First-principles data

According to PET-OMat-S (machine-learned potential), Cd3S2Se [P31m] has a volume of 27.4 Å³ per atom.
At the DFT (LDA) level, LiIn [Pm-3m] shows a volume of 17.6 Å³ per atom. When LiIn (Fd-3m) is measured, the volume is 19.53 Å³/atom (diffraction).